Simulation summary

DFT-r2SCAN gives LaIr4Ga (P6/mmm) a volume of 17.7 Å³/atom.

r2SCAN+rVV10 predicts that BaLa4S5 (barium lanthanum sulfide) (C2/m) has a volume of 26.4 Å³/atom.

r2SCAN+rVV10 gives C16H16S8 (P21/c) a volume of 12.9 Å³/atom.

DFT-r2SCAN gives MnNi5 intermetallic (Cm) a volume of 11.1 Å³/atom.

r2SCAN+rVV10 gives C8H5BrO3 (P21/c) a volume of 10.6 Å³/atom.

r2SCAN+rVV10 gives SiP2S6 (R3) a volume of 20.5 Å³/atom.

r2SCAN+U gives Sr6Ca2Mn5Fe3O24 (P2) a volume of 11.0 Å³/atom.

In experiments on AgCuSe (Pmmn), the volume is 17.57 Å³/atom (diffraction). DFT-r2SCAN predicts that AgCuSe (silver copper selenide) (C2/m) has a volume of 20.0 Å³/atom.